DFT results

When RhSrGe2 in Cmcm, no. 63 is calculated with r2SCAN, the calculated bandgap is 0.0 eV. We ran r2SCAN on AgZr2Mg in P4mm, no. 99 and found that its calculated bandgap is 0.0 eV. We ran HSE06 on half-Heusler PdZrGe and found that its calculated bandgap is 0.9 eV. When BaCaZr8P12O48 in P-1, no. 2 is calculated with HSE06, the calculated bandgap is 6.4 eV. We ran r²SCANh on tetragonal tungsten bronze Ta5Ba3O15 and found that its calculated bandgap is 0.0 eV. When BeGeAsP in Cc, no. 9 is calculated with HSE06, the calculated bandgap is 1.4 eV. We ran HSE06 on Sr2PF in Pmmn, no. 59 and found that its calculated bandgap is 1.6 eV. We ran GW (G₀W₀@r²SCAN) on cubic Tm2O3 (remark: 4f levels left out) and found that its calculated bandgap is 6.3 eV. Experiment gives it a band gap of 5.4 eV (optical edge). When w-BN in P63mc, no. 186 is calculated with HSE06, the calculated bandgap is 6.5 eV. As measured, BN (phase not stated) has a band gap of 6.0 eV. We ran HSE06 on Ba2PBr in R-3m, no. 166 and found that its calculated bandgap is 1.9 eV. When PtTh in Cmcm, no. 63 is calculated with PBEsol, the calculated bandgap is 0.0 eV. As measured, PtTh (Cmcm) has a band gap of 0 eV (B_f, a metal, no gap). We ran r²SCAN+rVV10 on Te3Se in C2/m, no. 12 and found that its calculated bandgap is 0.0 eV.